Calculated properties

Na3H2At [I4/mmm] (+2% biaxial strain in the (001) plane) was studied in DFT-HSE06, where its calculated E_g (direct) equals 4.361 eV.
Within BEEF-vdW, ScNaSe₂ [P-3m1] is found to have a calculated E_g (direct) of 1.930 eV.
Within DFT-HSE06, HgMg₃S₂Se₂ [R3m] is found to have a calculated E_g (direct) of 2.129 eV.
Within TM, SnZrO₄ [I-4m2] (+0.8% isotropic strain within the (001) plane) is found to have a calculated E_g (direct) of 3.522 eV.
Within rVV10, GaIn₃Se₂S₂ [R3m] (uniaxial ε_[11-20] = +3%, ε_⊥ = 0) (remark: doubtful: the gap is so narrow that the bands may be crossed or inverted) is found to have a calculated E_g (direct) of 0.205 eV.
BiSrCsBr₆ [P312] (-0.8% isotropic strain within the (11-20) plane) was studied in HISS, where its calculated E_g (direct) equals 4.809 eV.
BiBa₄As₃O₁₀ [P1] (at the lattice parameters of Ba₄BiSb₃O₁₀) was studied in DFT-HSE06, where its calculated E_g (direct) equals 3.556 eV.
CuMgKSe₂ [P2/c] (at 6 gigapascals) was studied in WC, where its calculated E_g (direct) equals 1.712 eV.
InIrZrMg [F-43m] (ε_biax = +3% in the (001) plane, all other strains zero) was studied in DFT (LDA), where its calculated E_g (direct) equals 1.168 eV.
Within GLLB-SC, MgHgSe2 [I-42d] (+2% uniaxial strain along [001]) is found to have a calculated E_g (direct) of 1.851 eV.
Within DFT-HSE06, Li2CaPbBr6 [R3] is found to have a calculated E_g (direct) of 4.732 eV.
Within TASK, MgBa₂Se₂I₂ [I4/mmm] (at the lattice parameters of Ba₂MgS₂I₂) is found to have a calculated E_g (direct) of 3.671 eV.
HfZr2SiO8 [I-42m] (at 15 GPa) was studied in DFT-HSE06, where its calculated E_g (direct) equals 6.343 eV.
Within DFT-r2SCAN, α-Ga2O3 [R-3c] (+4.5% uniaxial strain along [1-100]) is found to have a calculated E_g (direct) of 3.447 eV. In the lab, unstrained Ga2O3 (corundum, R-3c) shows a smallest direct gap of 5.32 eV.
In₄GeP₂S [I-42m] was studied in DFT-r2SCAN, where its calculated E_g (direct) equals 0.714 eV.
orthorhombic MgSiN₂ (+1.6% isotropic strain within the (001) plane) was studied in WC, where its calculated E_g (direct) equals 4.367 eV. In experiments on MgSiN2 (Pna21), the smallest direct gap is 6.35 eV (film, optical transmittance).
AgBiSeS [P3m1] was studied in rMS-RPBEl, where its calculated E_g (direct) equals 0.669 eV.
VAg₃Se₄ [P-43m] was studied in optB88-vdW, where its calculated E_g (direct) equals 0.770 eV.
GaRbAsH [P3m1] (at the lattice parameters of RbAlAsH) was studied in DFT-r2SCAN, where its calculated E_g (direct) equals 1.308 eV.
TiMgO₃ [C2/m] (at the lattice parameters of MgSiO₃) was studied in SCAN, where its calculated E_g (direct) equals 4.302 eV. In the lab, unstrained TiMgO3 (R-3) shows a band gap of 3.7 eV (298 K).
CaMg2NSb [P4/mmm] was studied in DFT-r2SCAN, where its calculated E_g (direct) equals 0.462 eV.
In₃AsS₃ [Cm] (+4.5% [001] uniaxial strain) was studied in r2SCAN+D4, where its calculated E_g (direct) equals 0.617 eV.
La₂MgSiO₆ [I4/m] was studied in DD-r2SCANH, where its calculated E_g (direct) equals 5.891 eV.
AlB2N3 [Cm] (at 10 GPa) was studied in RS-DDH, where its calculated E_g (direct) equals 4.919 eV.
3R-WS2 [R3m] was studied in HSE06+D3, where its calculated E_g (direct) equals 2.401 eV. In experiments on it, the smallest direct gap is 2.06 eV (3R, 77 K, A exciton transition energy, exciton binding not added).
SnSr₂O₄ [P2₁/m] (at 4 gigapascals) was studied in AM05, where its calculated E_g (direct) equals 2.563 eV. Experiment gives SnSr2O4 (Cmce) at ambient pressure an optical gap of 4.6 eV (roughly, at an unstated temperature, by optical absorption).
Zn₂Cd₃Se₃STe [Cm] (uniaxial ε_[010] = +2%, ε_⊥ = 0) was studied in DFT-HSE06, where its calculated E_g (direct) equals 1.362 eV, its E_strained − E_unstrained equals 2.673 meV/atom and its uniaxial normal stress (compression negative) equals 1.571 GPa.
MgBe2F6 [P-31m] was studied in DFT (LDA), where its calculated E_g (direct) equals 8.313 eV.
Zn₃Se₂Te [Imm2] (+3% isotropic strain within the (001) plane) was studied in MS2, where its calculated E_g (direct) equals 1.318 eV.
RhAg₂CsF₆ [R-3] (-0.8% [11-20] uniaxial strain) was studied in DFT-HSE06, where its calculated E_g (direct) equals 4.075 eV.
Within DFT-HSE06, Rb2SrCd2S4 [C2/m] (-1% biaxial strain in the (001) plane) is found to have a calculated E_g (direct) of 2.833 eV.
Within DFT-r2SCAN, Ta₂Ca₂O₇ [Cmcm] (at 20 gigapascals) is found to have a calculated E_g (direct) of 3.520 eV.